DFT results

MS-B86bl predicts that ferroelectric NNaO2 has a volume of 14 A^3/atom. Measurements on it find a volume of 13.92 Å³/atom (diffraction).

BLYP predicts that AgBaCd2Ge in No. 107 (remark: doubtful: it includes the strain energy of another functional's geometry) has a ΔH_f of -0.3 eV per atom.